When Na2MnTe2 in Ibam is calculated with r²SCAN, the mean atomic volume is 29 Å³/atom.
We ran HSE06 on LiSbSe2 in P-3m1 and found that its calculated Eg is 1.1 eV.
When Sr3RuO6 in P21/c is calculated with HSE06, the electronic band gap at the HSE06 level is 1.11 eV.
We ran a study of an altermagnet's splitting in HSE06 (with r²SCAN+U's k-mesh correction) on MnFeF6 in C2/c and found that its average altermagnetic spin splitting (HSE06) is 0.108 eV.
We ran r²SCAN on Ni6Si2B in P-62m and found that its volumetric mass density is 7.73 g/cm³, its cohesive energy is 5.29 eV per atom and its DOS(EF) is 0.414 per eV per atom.
When BeFe2O4 in Pnma is calculated with r²SCAN, the total magnetic moment per atom is 0.0 Bohr magnetons per atom.
When ilmenite-type sodium metaniobate is calculated with the Bethe-Salpeter equation (on r²SCAN's bands), the BSE binding energy of the lowest singlet exciton is 1.434 eV, the splitting between the lowest singlet and the lowest bright exciton is 137 meV, the energy spacing from the lowest singlet exciton (S1) to the first nondark one is 35 meV, the total oscillator strength density of the lowest-lying bright exciton is 0.28 per nm³, the oscillator strength f of the lowest-energy bright exciton, maximized over light polarization is 0.4 per nm³ and the E(S1) − E(T1) is 226.6 meV.
We ran PBEsol+DMFT at 600 K with J = 0.3 eV on NiPdO2 in R-3m (j: 0.3, double counting: following, kelvin: 600) and found that its magnetic-ion contribution to the states at the poorer edge of the DMFT gap (0 if there is no gap or a wide band sets it) is 0.0 %.
We ran r²SCAN on TaRu2B in Fm-3m and found that its total magnetic moment per atom is 0.0 Bohr magnetons per atom.
We ran r²SCAN on Ba2SrTi3O9 in Cmm2 and found that its mean atomic volume is 13 Å³/atom.
When NbOs2B6 in Cmcm is calculated with r²SCAN, the E_form is -0.4 eV per atom.
When ZrTiAs in I4/mmm is calculated with PBE, the volumetric mass density is 6.65 g/cm³, the cohesive energy is 5.81 eV per atom and the DOS(EF) is 0.51 per eV per atom.
We ran r²SCAN+rVV10 on K2Ga3Te4 in R-3m and found that its mean atomic volume is 34 Å³/atom.
We ran r²SCAN on CdAl2ThO6 in R32 and found that its E_form is -3.1 eV per atom.
When cubic Ca3PCl3 is calculated with r²SCAN, the mean atomic volume is 26 Å³/atom. Experiment gives it a volume of 26.22 Å³/atom (diffraction).
We ran PBE on BaU2Te6 in Amm2 and found that its volumetric mass density is 7.38 g/cm³, its energy relative to competing phases is 20 meV atom⁻¹, its cohesive energy is 4.06 eV per atom and its DOS(EF) is 0.93 per eV per atom.